Simulation summary

| Compound | Space group | Case | Method | Result | measured |
|---|---|---|---|---|---|
| CsRbMg2I6 | P-6m2, no. 187 | - | DFT (LDA) | hole conductivity effective mass (directional harmonic mean) 0.757 m₀ | - |
| SnPbS2 | P4/mmm | - | DFT-r2SCAN | atomic volume 25.6 Å^3/atom | - |
| InGaY2N4 | P-42m | - | DFT-PBEsol | hole conductivity effective mass (directional harmonic mean) 1.646 m₀ | - |
| LaRh3 | R-3m, no. 166 | at 6 gigapascals | DFT-PBEsol | atomic volume 17.0 Å^3/atom | LaRh3 (R-3m) at ambient pressure: volume 18.06 Å³/atom (diffraction) |